Relaxed structures from a DFT study of Pb on Nb's site in Nb2O5 (C2/c)

They can include metastable forms and reference structures, such as a clean host or a free molecule. Learned potentials proposed many of the starting structures, and made any amorphous part.

A periodic cell (Nb19O50Pb, charge -1), relaxed in r2SCAN with forces of up to 0.13 eV/Å left:
70
Lattice="6.3972 -7.3394 0.0298 -7.8231 -2.4465 5.3619 -4.9713 -7.3394 -5.4214" pbc="T T T"
Nb -3.538 -11.075 -4.062
O -5.434 -7.026 -4.079
Nb -0.697 -13.512 -4.05
Pb -3.541 -6.149 -4.013
O -1.751 -15.042 -3.388
O -1.737 -10.155 -3.404
O 2.05 -11.839 -2.883
O -4.255 -9.502 -2.907
O -0.683 -12.509 -2.508
O -7.097 -10.047 -2.546
O -0.738 -7.597 -2.522
O -3.225 -11.872 -2.02
O 3.172 -9.403 -1.985
O -3.247 -6.966 -1.955
Nb -4.318 -13.487 -1.363
O -6.056 -12.613 -1.425
Nb -1.455 -11 -1.376
Nb -7.828 -8.511 -1.376
Nb -4.259 -8.547 -1.359
Nb 2.158 -6.07 -1.353
Nb 2.115 -10.927 -1.318
O 0.33 -10.218 -1.33
O -6.036 -7.802 -1.343
Nb -1.41 -6.048 -1.32
O 0.372 -5.339 -1.327
O -8.829 -11.893 -0.752
O -2.431 -14.309 -0.692
O -2.446 -9.424 -0.698
O 3.942 -6.972 -0.684
O -2.456 -4.524 -0.698
O -5.022 -14.955 -0.421
O -4.964 -10.077 -0.199
O 1.434 -7.644 -0.22
O -4.973 -5.164 -0.209
O 1.427 -2.758 -0.183
O -7.786 -14.412 0.157
O -1.418 -11.936 0.194
O -7.809 -9.504 0.154
O -1.414 -7.064 0.192
O -1.426 -2.181 0.177
O -10.301 -10.262 0.58
O -3.954 -12.612 0.681
O -3.941 -7.706 0.684
O 2.445 -5.265 0.684
O -3.943 -2.796 0.686
O -6.755 -11.781 1.3
Nb -4.977 -11.075 1.335
Nb -8.556 -11.043 1.316
Nb -2.139 -8.626 1.34
O -6.747 -6.885 1.324
Nb -4.964 -6.156 1.321
Nb -8.523 -6.134 1.31
O -0.366 -4.432 1.334
O -0.35 -9.332 1.367
Nb 1.425 -8.564 1.356
Nb -2.151 -3.711 1.357
O -3.163 -10.151 1.999
O -9.497 -7.665 2.019
O -3.161 -5.259 1.989
O 0.728 -6.999 2.424
O -5.693 -9.511 2.478
O -5.672 -4.64 2.497
O -8.516 -5.14 2.844
O -2.128 -7.612 2.86
O -4.643 -6.987 3.364
O -4.655 -2.086 3.365
Nb -2.826 -6.077 4.043
Nb -5.675 -3.624 4.032
Nb -2.843 -10.962 4.055
O -1.058 -10.238 4.05

A periodic cell (Nb19O50Pb, charge +1), relaxed in r2SCAN with forces of up to 0.53 eV/Å left:
70
Lattice="6.3972 -7.3394 0.0298 -7.8231 -2.4465 5.3619 -4.9713 -7.3394 -5.4214" pbc="T T T"
Nb -0.779 -13.492 -4.06
Nb -3.529 -11.037 -4.079
O -5.561 -7.144 -4.099
Pb -3.682 -6.386 -4.105
O -1.79 -15.041 -3.364
O -1.72 -10.15 -3.404
O 2.871 -11.792 -2.938
O -4.251 -9.506 -2.908
O -0.789 -7.487 -2.635
O -0.644 -12.536 -2.51
O -7.108 -10.035 -2.533
O -3.168 -11.895 -2.003
O 3.168 -9.363 -1.953
O -3.28 -6.985 -1.994
O 0.439 -10.362 -1.505
O -6.075 -12.62 -1.418
Nb -1.468 -10.974 -1.441
Nb -7.837 -8.495 -1.381
Nb 2.11 -6.057 -1.367
O 0.306 -5.355 -1.37
Nb -4.346 -13.465 -1.287
Nb -4.293 -8.571 -1.34
O -6.045 -7.793 -1.338
Nb -1.461 -6.102 -1.282
Nb 2.217 -10.85 -1.123
O -8.838 -11.908 -0.759
O -2.406 -9.423 -0.721
O 3.901 -6.97 -0.698
O -2.452 -14.323 -0.621
O -2.434 -4.551 -0.59
O -5.043 -14.933 -0.351
O -4.952 -5.23 -0.294
O -4.959 -10.085 -0.196
O 1.402 -7.638 -0.214
O 1.414 -2.781 -0.221
O -7.786 -9.53 0.129
O -7.784 -14.426 0.168
O -1.347 -11.854 0.214
O -1.394 -7.093 0.219
O -1.448 -2.21 0.196
O -10.28 -10.312 0.529
O -3.917 -12.538 0.635
O -3.934 -7.727 0.672
O 2.421 -5.266 0.675
O -3.966 -2.807 0.656
Nb -8.469 -5.946 1.248
O -6.734 -11.826 1.318
Nb -8.51 -11.042 1.265
O -6.796 -6.893 1.317
Nb -4.974 -6.176 1.277
Nb -4.985 -11.045 1.37
O -0.352 -9.365 1.362
Nb -2.144 -8.655 1.359
Nb 1.363 -8.478 1.405
O -0.33 -4.459 1.396
Nb -2.094 -3.752 1.406
O -3.17 -10.151 2.026
O -3.187 -5.271 1.985
O -9.913 -7.366 2.198
O -5.688 -4.652 2.419
O -5.731 -9.498 2.457
O 0.69 -6.99 2.467
O -2.126 -7.63 2.869
O -8.512 -5.089 2.852
O -4.666 -6.995 3.351
O -4.665 -2.095 3.352
Nb -2.846 -6.114 4.034
Nb -5.659 -3.657 3.964
Nb -2.829 -10.933 4.112
O -1.029 -10.232 4.097

A periodic cell (Nb19O50Pb, atomic moments summing to 0.9 μB), relaxed in r2SCAN with forces of up to 0.56 eV/Å left:
70
Lattice="6.3972 -7.3394 0.0298 -7.8231 -2.4465 5.3619 -4.9713 -7.3394 -5.4214" pbc="T T T"
O 0.577 -14.662 -4.543
Nb -0.864 -13.454 -4.125
Nb -3.53 -10.994 -4.056
Pb -3.884 -6.467 -4.074
O -1.831 -15.02 -3.36
O -1.685 -10.158 -3.414
O 2.911 -11.773 -2.9
O -4.216 -9.469 -2.904
O -0.788 -7.504 -2.609
O -0.535 -12.596 -2.545
O -7.096 -10.017 -2.545
O -3.106 -11.901 -2.044
O 3.184 -9.324 -1.924
O -3.256 -7.028 -1.84
O 0.465 -10.386 -1.52
O -6.053 -12.606 -1.391
Nb -1.447 -11.024 -1.43
Nb -7.827 -8.47 -1.388
O -6.011 -7.788 -1.393
Nb 2.049 -6.024 -1.424
O 0.253 -5.319 -1.388
Nb -4.332 -13.513 -1.263
Nb -4.279 -8.601 -1.272
Nb -1.495 -6.136 -1.251
Nb 2.24 -10.847 -1.126
O -8.809 -11.909 -0.779
O 3.776 -6.936 -0.773
O -2.364 -9.466 -0.691
O -2.424 -14.304 -0.627
O -2.461 -4.588 -0.552
O -5.002 -14.954 -0.391
O -4.954 -5.223 -0.27
O -4.93 -10.107 -0.161
O 1.35 -7.613 -0.235
O 1.417 -2.756 -0.209
O -7.759 -9.509 0.118
O -1.445 -2.315 0.14
O -7.781 -14.416 0.163
O -1.343 -11.899 0.209
O -1.375 -7.091 0.274
O -10.244 -10.299 0.51
O -3.904 -12.54 0.654
O -3.933 -7.747 0.716
O 2.391 -5.256 0.653
O -3.96 -2.788 0.66
O -6.731 -11.814 1.313
Nb -8.535 -11.015 1.26
O -6.797 -6.883 1.344
Nb -4.977 -6.171 1.297
Nb -8.492 -5.953 1.339
Nb -4.989 -11.073 1.428
O -0.339 -9.379 1.369
Nb -2.13 -8.676 1.383
Nb 1.36 -8.454 1.382
O -0.314 -4.449 1.427
Nb -2.086 -3.754 1.407
O -3.163 -5.286 1.997
O -3.169 -10.14 2.082
O -9.903 -7.335 2.245
O -5.78 -9.474 2.408
O -5.645 -4.644 2.426
O 0.677 -6.974 2.451
O -2.115 -7.642 2.893
O -8.495 -5.013 2.877
O -4.641 -2.076 3.348
O -4.678 -6.982 3.355
O -0.984 -10.212 4.005
Nb -2.811 -6.096 4.023
Nb -5.625 -3.628 3.971
Nb -2.805 -10.829 4.218

A periodic cell (Nb19O50Pb, charge -3), relaxed in r2SCAN with forces of up to 0.21 eV/Å left:
70
Lattice="6.3972 -7.3394 0.0298 -7.8231 -2.4465 5.3619 -4.9713 -7.3394 -5.4214" pbc="T T T"
Nb -3.46 -11.033 -4.078
Nb -0.688 -13.471 -4.02
O -5.541 -7.069 -3.998
O -1.634 -10.192 -3.385
O -1.809 -15.011 -3.308
O -4.228 -9.473 -2.938
O 2.067 -11.796 -2.796
O -7.098 -9.927 -2.501
O -0.683 -7.636 -2.503
O -0.702 -12.537 -2.389
O -6.078 -12.264 -2.028
O -3.23 -11.75 -2.047
O 3.241 -9.405 -1.937
O -3.203 -6.974 -1.921
Nb -4.342 -13.251 -1.464
Nb -1.328 -10.963 -1.364
Nb -4.226 -8.49 -1.39
Nb -7.832 -8.435 -1.342
O -6.027 -7.763 -1.297
Nb -1.431 -6.079 -1.337
Nb 2.19 -6.049 -1.299
O 0.4 -5.414 -1.336
Nb 2.232 -10.958 -1.249
O 0.418 -10.197 -1.231
O -8.661 -11.934 -0.829
O -2.414 -9.407 -0.709
O -2.649 -14.326 -0.649
O 3.963 -7.004 -0.641
O -2.405 -4.54 -0.584
O -5.788 -14.071 -0.515
O 1.544 -2.834 -0.276
O -4.917 -10.06 -0.192
O 1.483 -7.696 -0.17
O -4.932 -5.196 -0.177
O -8.018 -14.401 0.246
O -1.403 -11.908 0.199
O -7.783 -9.441 0.184
O -1.365 -7.079 0.208
O -1.413 -2.221 0.259
O -10.171 -10.448 0.555
O -3.933 -12.568 0.682
O -3.928 -7.738 0.688
O 2.344 -5.335 0.731
O -3.872 -2.842 0.836
Pb -11.402 -8.438 0.954
O -0.242 -4.385 1.138
O -6.678 -11.796 1.215
Nb -8.51 -11.039 1.3
Nb -2.096 -8.666 1.307
O -6.763 -6.862 1.3
Nb -4.953 -6.199 1.345
Nb -4.949 -11.017 1.367
O -0.314 -9.356 1.418
Nb 1.5 -8.617 1.397
Nb -8.549 -6.098 1.352
Nb -2.035 -3.817 1.564
O -3.11 -10.152 2.031
O -3.154 -5.338 1.999
O -9.399 -7.589 2.134
O -5.671 -9.527 2.525
O 0.694 -7.046 2.536
O -5.628 -4.655 2.474
O -2.134 -7.655 2.839
O -8.462 -5.09 2.883
O -4.588 -7.018 3.394
O -4.649 -2.073 3.449
Nb -5.585 -3.688 4.049
Nb -2.606 -6.123 4.051
O -7.375 -2.917 4.13
Nb -2.79 -10.988 4.161

A periodic cell (Nb19O50Pb, charge +1), relaxed in r2SCAN with forces of up to 0.14 eV/Å left:
70
Lattice="6.3972 -7.3394 0.0298 -7.8231 -2.4465 5.3619 -4.9713 -7.3394 -5.4214" pbc="T T T"
Nb -3.52 -11.029 -4.111
Nb -0.713 -13.602 -4.048
O -5.436 -7.067 -4.024
Pb -3.548 -6.175 -3.961
O -1.756 -10.133 -3.378
O -1.766 -15.002 -3.314
O -4.253 -9.511 -2.925
O 2.06 -11.84 -2.842
O -0.658 -12.431 -2.609
O -7.097 -10.032 -2.53
O -0.729 -7.586 -2.503
O -3.247 -11.911 -2.08
O 3.184 -9.391 -1.968
O -3.246 -6.986 -1.921
O -6.05 -12.572 -1.487
Nb -4.265 -13.338 -1.38
Nb -1.366 -10.966 -1.408
Nb -4.275 -8.566 -1.363
Nb 2.161 -10.934 -1.29
O 0.362 -10.188 -1.271
Nb -7.837 -8.537 -1.342
O -6.068 -7.802 -1.332
Nb 2.165 -6.058 -1.341
Nb -1.399 -6.045 -1.301
O 0.387 -5.326 -1.31
O -8.837 -11.975 -0.707
O -2.46 -9.462 -0.724
O 3.997 -6.923 -0.67
O -2.446 -4.511 -0.664
O -2.689 -14.462 -0.615
O -5.723 -14.857 -0.312
O -4.975 -10.092 -0.194
O -4.973 -5.162 -0.198
O 1.382 -2.731 -0.226
O 1.481 -7.55 -0.106
O -7.078 -14.461 0
O -1.476 -12.035 0.09
O -7.78 -9.54 0.167
O -1.4 -7.08 0.19
O -1.41 -2.149 0.173
O -10.291 -10.228 0.546
O 2.634 -5.126 0.624
O -4.016 -12.655 0.674
O -3.949 -7.72 0.669
O -3.926 -2.777 0.718
O -6.773 -11.79 1.337
Nb -8.554 -11.024 1.339
O -0.362 -9.377 1.321
Nb -2.16 -8.645 1.305
O -6.782 -6.905 1.278
Nb -5.005 -6.189 1.301
Nb -8.558 -6.137 1.313
O -0.329 -4.433 1.324
Nb -2.093 -3.649 1.336
Nb -5.003 -11.071 1.352
Nb 1.379 -8.609 1.389
O -3.176 -10.172 1.997
O -9.526 -7.674 2.044
O -3.111 -5.254 1.984
O -5.698 -9.518 2.505
O -5.648 -4.662 2.484
O 0.664 -7.116 2.588
O -2.131 -7.629 2.81
O -8.512 -5.139 2.835
O -4.614 -6.987 3.346
O -4.642 -2.118 3.354
Nb -2.824 -5.991 3.861
Nb -2.835 -10.94 4.022
O -1.049 -10.218 4.008
Nb -5.692 -3.635 4.011

A periodic cell (Nb19O50Pb, atomic moments summing to 0.9 μB), relaxed in r2SCAN with forces of up to 0.22 eV/Å left:
70
Lattice="6.3972 -7.3394 0.0298 -7.8231 -2.4465 5.3619 -4.9713 -7.3394 -5.4214" pbc="T T T"
Nb -3.526 -11.03 -4.109
Pb -3.531 -6.168 -4.051
Nb -0.722 -13.605 -4.043
O -5.502 -7.1 -4.028
O -1.744 -10.163 -3.384
O -1.793 -15.001 -3.292
O -4.241 -9.508 -2.928
O 2.028 -11.791 -2.845
O -0.658 -12.442 -2.587
O -7.1 -10.021 -2.53
O -0.728 -7.604 -2.499
O -3.257 -11.917 -2.07
O 3.197 -9.382 -1.965
O -3.238 -6.989 -1.881
O -6.052 -12.516 -1.51
Nb -4.291 -13.334 -1.363
Nb -1.354 -10.974 -1.406
Nb -4.262 -8.546 -1.366
Nb 2.164 -10.934 -1.298
O 0.359 -10.173 -1.264
Nb -7.839 -8.53 -1.331
O -6.069 -7.802 -1.322
Nb -1.411 -6.052 -1.304
Nb 2.164 -6.052 -1.339
O 0.39 -5.342 -1.284
O -8.822 -12.008 -0.743
O -2.459 -9.464 -0.727
O 3.989 -6.921 -0.672
O -2.444 -4.508 -0.66
O -2.691 -14.457 -0.598
O -5.816 -14.794 -0.376
O -4.966 -10.086 -0.188
O -4.972 -5.162 -0.21
O 1.367 -2.764 -0.244
O 1.484 -7.558 -0.101
O -7.174 -14.421 -0.001
O -1.451 -12.019 0.098
O -7.775 -9.545 0.171
O -1.381 -7.086 0.202
O -1.408 -2.154 0.166
O -10.226 -10.361 0.514
O 2.603 -5.137 0.625
O -4.008 -12.656 0.681
O -3.949 -7.726 0.674
O -3.925 -2.767 0.74
O -6.752 -11.803 1.311
Nb -8.547 -11.048 1.343
O -0.356 -9.387 1.339
Nb -2.151 -8.649 1.287
O -6.776 -6.905 1.274
Nb -5.008 -6.187 1.293
Nb -8.557 -6.132 1.33
O -0.334 -4.432 1.325
Nb -2.096 -3.641 1.336
Nb -5.002 -11.062 1.357
Nb 1.383 -8.605 1.401
O -3.11 -5.252 1.944
O -3.173 -10.165 2.001
O -9.429 -7.637 2.12
O -5.709 -9.525 2.51
O -5.633 -4.674 2.478
O 0.65 -7.115 2.605
O -2.135 -7.635 2.792
O -8.486 -5.096 2.833
O -4.613 -6.995 3.332
O -4.647 -2.122 3.372
Nb -2.806 -5.986 3.822
Nb -2.828 -10.929 4.024
O -1.036 -10.209 4.033
Nb -5.687 -3.651 4.021

A periodic cell (Nb47O120Pb, charge -1), relaxed in r2SCAN with forces of up to 0.20 eV/Å left:
168
Lattice="-12.7944 0 -0.0595 -3.5454 7.3394 -10.813 -3.5454 -7.3394 -10.813" pbc="T T T"
O -7.576 0.332 -20.285
O -10.294 -0.362 -19.62
O -12.809 0.267 -19.131
O -15.662 -0.273 -18.778
O -11.759 -2.094 -18.261
O -18.169 0.367 -18.222
Nb -9.957 -1.186 -17.596
Nb -6.391 -1.208 -17.567
O -8.171 -0.467 -17.565
Nb -12.77 1.248 -17.596
Nb -16.331 1.284 -17.587
O -14.551 1.996 -17.577
O -17.374 -2.092 -16.963
O -17.373 2.817 -16.954
O -10.971 0.358 -16.934
O -7.103 -2.742 -16.416
O -13.488 -0.288 -16.421
O -7.099 2.172 -16.409
O -9.948 -2.178 -16.064
O -16.347 0.272 -16.07
O -9.945 2.719 -16.047
O -12.466 -2.825 -15.574
O -12.462 2.078 -15.553
O -6.073 -0.372 -15.525
O -8.877 -4.452 -14.894
Nb -10.665 -3.72 -14.897
Nb -7.096 -3.725 -14.874
O -15.281 -2.002 -14.93
Nb -17.064 -1.277 -14.914
Nb -13.49 -1.297 -14.89
O -8.875 0.45 -14.888
Nb -10.664 1.174 -14.887
Nb -7.092 1.177 -14.882
O -15.28 2.895 -14.91
Nb -17.061 3.63 -14.908
Nb -13.492 3.626 -14.908
O -5.3 -2.813 -14.214
O -11.686 -0.368 -14.248
O -5.289 2.083 -14.207
O -11.678 4.514 -14.244
O -14.178 -4.57 -13.841
O -7.819 -2.176 -13.724
O -14.216 0.267 -13.747
O -7.809 2.722 -13.719
O -14.192 5.152 -13.747
O -17.058 -5.162 -13.397
O -10.647 -2.739 -13.365
O -17.06 -0.281 -13.387
O -10.648 2.153 -13.35
O -17.056 4.619 -13.378
O -13.17 -2.095 -12.87
O -13.174 2.792 -12.866
O -6.785 -4.532 -12.838
O -6.788 0.356 -12.835
O -6.783 5.258 -12.831
O -16.015 -2.844 -12.267
Nb -11.386 -6.073 -12.194
Nb -7.817 -6.066 -12.185
O -9.598 -5.344 -12.201
Nb -14.268 -3.709 -12.214
Nb -4.973 -3.621 -12.159
Nb -11.415 -1.203 -12.209
Nb -7.826 -1.184 -12.192
O -9.608 -0.471 -12.209
Nb -14.203 1.257 -12.218
Nb -4.983 1.257 -12.166
O -15.992 1.982 -12.218
Nb -11.372 3.699 -12.193
Nb -7.802 3.713 -12.186
O -9.586 4.432 -12.19
Nb -14.198 6.166 -12.215
Nb -4.981 6.166 -12.154
O -12.384 5.235 -11.565
O -12.381 -4.53 -11.541
O -6.014 -2.091 -11.513
O -12.403 0.36 -11.544
O -6.004 2.802 -11.516
O -14.965 -5.171 -11.27
O -14.928 4.576 -11.083
O -8.535 -2.723 -11.023
O -14.92 -0.284 -11.048
O -8.526 2.16 -11.031
O -8.533 7.061 -11.028
O -11.356 -7.061 -10.665
O -11.366 -2.154 -10.655
O -11.367 2.716 -10.656
O -4.961 -4.62 -10.631
O -4.977 0.275 -10.632
O -4.98 5.155 -10.64
O -7.519 -5.249 -10.159
O -13.905 -2.824 -10.17
O -13.893 2.076 -10.169
O -13.848 6.861 -10.244
O -7.501 -0.367 -10.146
O -7.499 4.527 -10.142
Pb -14.914 -6.155 -9.467
Nb -5.694 -6.172 -9.473
O -10.304 -4.434 -9.489
Nb -12.083 -3.691 -9.505
Nb -8.52 -3.715 -9.491
O -3.912 -1.988 -9.47
Nb -14.913 -1.279 -9.522
Nb -5.7 -1.274 -9.475
O -10.304 0.446 -9.495
Nb -12.09 1.173 -9.501
Nb -8.522 1.176 -9.496
O -3.907 2.9 -9.46
Nb -14.911 3.626 -9.534
Nb -5.694 3.62 -9.472
O -10.309 5.344 -9.506
Nb -12.107 6.08 -9.499
Nb -8.53 6.071 -9.495
O -13.115 -0.366 -8.85
O -13.045 -5.227 -8.793
O -6.718 -2.812 -8.819
O -6.716 2.078 -8.826
O -13.109 4.512 -8.849
O -2.927 -4.507 -8.301
O -9.239 -2.167 -8.324
O -2.842 0.274 -8.3
O -9.238 2.725 -8.345
O -2.829 5.179 -8.309
O -12.076 -2.706 -7.966
O -12.085 2.157 -7.964
O -5.69 -5.168 -7.929
O -5.688 -0.282 -7.943
O -5.684 4.611 -7.941
O -14.602 -2.067 -7.464
O -8.208 0.359 -7.451
O -14.609 2.804 -7.473
O -8.219 -4.542 -7.442
Nb -6.402 -3.648 -6.776
Nb -12.797 -1.181 -6.796
Nb -9.225 -1.185 -6.789
O -11.012 -0.453 -6.792
Nb -6.406 1.257 -6.777
Nb -2.833 1.261 -6.769
O -4.62 1.985 -6.773
Nb -12.804 3.707 -6.81
Nb -9.235 3.704 -6.804
O -11.02 4.433 -6.806
Nb -2.846 -3.598 -6.741
O -4.634 -2.878 -6.734
O -13.825 0.364 -6.151
O -7.432 -2.095 -6.126
O -7.426 2.803 -6.137
O -9.942 2.143 -5.672
O -9.954 -2.731 -5.631
O -3.551 -0.28 -5.6
O -12.795 -2.166 -5.261
O -12.797 2.719 -5.275
O -6.395 0.27 -5.246
O -2.523 -2.801 -4.695
O -8.918 -0.364 -4.749
O -2.526 2.078 -4.718
O -5.333 -1.992 -4.064
Nb -7.127 -1.272 -4.078
Nb -3.555 -1.256 -4.059
O -11.73 0.453 -4.106
Nb -13.516 1.179 -4.108
Nb -9.949 1.196 -4.11
O -1.744 -0.359 -3.389
O -8.129 2.072 -3.442
O -4.272 0.283 -2.909
O -7.111 -0.286 -2.548
O -9.633 0.362 -2.073
O -12.438 -0.461 -1.413
O -2.475 0.36 -0.709

A periodic cell (Nb47O120Pb, charge +1), relaxed in r2SCAN with forces of up to 0.14 eV/Å left:
168
Lattice="-12.7944 0 -0.0595 -3.5454 7.3394 -10.813 -3.5454 -7.3394 -10.813" pbc="T T T"
O -7.565 0.278 -20.241
O -10.272 -0.365 -19.589
O -12.788 0.283 -19.151
O -15.663 -0.26 -18.785
O -11.759 -2.087 -18.259
O -18.154 0.365 -18.185
Nb -9.945 -1.203 -17.56
Nb -6.386 -1.212 -17.556
Nb -16.31 1.305 -17.591
Nb -12.746 1.275 -17.622
O -14.534 2.016 -17.607
O -8.17 -0.468 -17.539
O -17.369 -2.089 -16.952
O -10.972 0.35 -16.939
O -17.358 2.825 -16.949
O -13.504 -0.274 -16.482
O -7.103 -2.742 -16.402
O -7.091 2.179 -16.403
O -16.31 0.299 -16.059
O -9.929 2.701 -16.086
O -9.94 -2.176 -16.021
O -12.468 -2.799 -15.562
O -12.454 2.077 -15.573
O -6.062 -0.367 -15.514
O -8.893 -4.456 -14.874
Nb -10.683 -3.717 -14.882
Nb -7.119 -3.741 -14.876
O -15.265 -1.988 -14.946
Nb -17.031 -1.219 -14.944
Nb -13.488 -1.241 -14.947
O -8.868 0.454 -14.877
Nb -10.651 1.19 -14.902
Nb -7.086 1.188 -14.88
O -15.272 2.894 -14.92
Nb -17.049 3.635 -14.905
Nb -13.483 3.623 -14.922
O -5.261 -2.811 -14.211
O -11.684 -0.367 -14.243
O -5.281 2.089 -14.201
O -11.677 4.523 -14.248
O -14.204 0.274 -13.754
O -14.2 5.143 -13.766
O -14.235 -4.639 -13.695
O -7.787 -2.177 -13.706
O -7.8 2.723 -13.708
O -17.052 -5.155 -13.447
O -17.047 -0.269 -13.392
O -10.643 2.167 -13.366
O -17.046 4.623 -13.372
O -10.669 -2.726 -13.349
O -13.2 -2.087 -12.893
O -13.168 2.793 -12.873
O -6.753 -4.524 -12.839
O -6.766 0.349 -12.826
O -6.782 5.271 -12.82
Nb -4.951 -3.538 -12.33
O -16.004 -2.781 -12.33
Nb -11.395 -6.102 -12.192
Nb -7.814 -6.051 -12.178
O -9.614 -5.336 -12.179
Nb -14.21 -3.554 -12.228
Nb -11.358 -1.152 -12.224
Nb -7.805 -1.173 -12.18
O -9.582 -0.437 -12.196
Nb -14.196 1.267 -12.22
Nb -4.974 1.28 -12.164
O -15.981 1.991 -12.218
Nb -11.369 3.705 -12.194
Nb -7.8 3.718 -12.18
O -9.583 4.439 -12.182
Nb -14.21 6.133 -12.227
Nb -4.974 6.165 -12.159
O -12.392 0.358 -11.555
O -12.391 5.235 -11.555
O -12.612 -4.653 -11.48
O -5.997 -2.162 -11.489
O -5.999 2.809 -11.506
O -15.668 -5.054 -11.142
O -14.902 -0.288 -11.051
O -14.929 4.583 -11.072
O -8.544 -2.699 -11.027
O -8.518 2.17 -11.017
O -8.484 7.107 -10.983
O -4.236 -4.678 -10.775
O -11.334 -7.071 -10.662
O -11.413 -2.196 -10.719
O -11.362 2.713 -10.664
O -4.966 0.271 -10.642
O -4.988 5.168 -10.635
O -13.845 6.91 -10.263
O -7.337 -5.133 -10.216
O -13.942 -2.859 -10.179
O -7.479 -0.361 -10.15
O -13.886 2.077 -10.173
O -7.499 4.536 -10.129
Nb -5.695 -6.261 -9.474
O -10.29 -4.426 -9.528
Nb -12.081 -3.693 -9.508
Nb -8.502 -3.692 -9.5
O -3.903 -1.98 -9.464
Nb -14.914 -1.262 -9.509
O -10.296 0.446 -9.503
Nb -12.081 1.182 -9.495
Nb -8.514 1.181 -9.488
O -3.907 2.904 -9.456
Nb -14.911 3.619 -9.526
Nb -5.692 3.628 -9.46
O -10.316 5.343 -9.509
Nb -12.116 6.077 -9.495
Nb -8.548 6.058 -9.48
Pb -14.922 -6.179 -9.414
Nb -5.682 -1.232 -9.446
O -13.101 -0.368 -8.859
O -13.062 -5.23 -8.789
O -6.713 -2.774 -8.818
O -6.712 2.086 -8.813
O -13.111 4.52 -8.848
O -2.911 -4.511 -8.271
O -9.229 -2.166 -8.343
O -2.843 0.283 -8.305
O -9.239 2.715 -8.323
O -2.822 5.177 -8.299
O -5.65 -5.114 -8.023
O -12.067 -2.71 -7.978
O -12.079 2.161 -7.961
O -5.66 -0.265 -7.912
O -5.683 4.614 -7.924
O -8.192 -4.535 -7.479
O -14.588 -2.061 -7.466
O -14.606 2.806 -7.472
O -8.195 0.356 -7.445
Nb -6.372 -3.637 -6.803
Nb -12.79 -1.175 -6.799
Nb -9.215 -1.19 -6.797
O -10.999 -0.458 -6.804
Nb -6.41 1.274 -6.758
Nb -2.841 1.269 -6.768
O -4.622 2.002 -6.758
Nb -12.803 3.709 -6.805
Nb -9.239 3.708 -6.794
O -11.019 4.442 -6.809
Nb -2.829 -3.586 -6.726
O -4.616 -2.859 -6.726
O -13.822 0.368 -6.16
O -7.417 -2.098 -6.125
O -7.434 2.813 -6.111
O -9.941 -2.734 -5.645
O -3.547 -0.271 -5.591
O -9.956 2.183 -5.61
O -12.788 -2.161 -5.266
O -12.791 2.717 -5.279
O -6.4 0.283 -5.23
O -8.921 -0.358 -4.753
O -2.516 -2.795 -4.687
O -2.53 2.085 -4.721
O -5.332 -1.983 -4.051
Nb -7.12 -1.273 -4.081
Nb -3.548 -1.254 -4.056
O -11.728 0.435 -4.113
Nb -13.51 1.157 -4.136
Nb -9.95 1.172 -4.09
O -1.745 -0.36 -3.388
O -8.164 2.095 -3.408
O -4.265 0.294 -2.89
O -7.126 -0.275 -2.54
O -9.641 0.338 -2.07
O -12.435 -0.457 -1.416
O -2.428 0.413 -0.701
